{"compound": "HgGa₄Bi₄Se", "space_group": "R3m", "method": "PET-MAD-S 1.6 (machine-learned potential)", "atomic volume [Å³ per atom]": 31.7}
{"compound": "K₂AuBr₄", "space_group": "P4/mmm", "method": "MS-PBEl", "atomic volume [Å³ per atom]": 38.0}
{"compound": "Hf₃NbC₂N₂", "space_group": "Pmm2", "method": "optB88-vdW", "atomic volume [Å³ per atom]": 11.9}
{"compound": "In₂Ga₅As₇", "space_group": "R3m", "method": "r²SCAN", "atomic volume [Å³ per atom]": 24.4}
{"compound": "CuAu-ordered CuAlSe2", "space_group": "P-4m2", "method": "rVV10", "atomic volume [Å³ per atom]": 21.9, "experiment": "CuAlSe2 (I-42d): volume 21.54 Å³/atom (diffraction)"}
{"compound": "hcp Ir", "space_group": "P6₃/mmc", "method": "OFR2", "atomic volume [Å³ per atom]": 14.2, "experiment": "Ir (Fm-3m): volume 14.15 Å³/atom (diffraction)"}
{"compound": "Na₂HgGeSe₄", "space_group": "I-42m", "method": "HSE06", "atomic volume [Å³ per atom]": 24.9}
{"compound": "LuSi₂NbO₈", "space_group": "I-4m2", "method": "r²SCAN", "atomic volume [Å³ per atom]": 10.8}
{"compound": "TaF₄", "space_group": "I4/mmm", "method": "r2SCAN+rVV10+SOC", "atomic volume [Å³ per atom]": 12.7}
{"compound": "ordered In₀.₂Ga₀.₄Al₀.₄As", "space_group": "Imm2", "method": "PET-MAD-S 1.6 (machine-learned potential)", "atomic volume [Å³ per atom]": 23.9}
{"compound": "TaPt₅", "space_group": "P2/m", "method": "PBEsol", "atomic volume [Å³ per atom]": 15.3}
{"compound": "In₃BAsSb₃", "space_group": "R3m", "method": "HSE06", "atomic volume [Å³ per atom]": 29.0}
{"compound": "Zn₂Hg₄Se₅Te", "space_group": "P3m1", "method": "SG4", "atomic volume [Å³ per atom]": 27.6}
{"compound": "MgMo₂O₄", "space_group": "Fd-3m", "system": "pressurized to 3 GPa", "method": "PBEsol", "atomic volume [Å³ per atom]": 10.8}
{"compound": "IrCo7", "space_group": "Fm-3m", "method": "HISS", "atomic volume [Å³ per atom]": 12.4}
{"compound": "Cs₂Cd₂SnTe₄", "space_group": "C2/m", "system": "-3% uniaxial deformation along [100]", "method": "LDA", "atomic volume [Å³ per atom]": 34.0}